Calculated properties

crystal  method  calculated smallest direct gap [eV]  experiment
wurtzite InP  r2SCAN meta-GGA  1.100  InP (P63mc): band gap = 1.42 eV (nanostructure, 300 K, photoluminescence)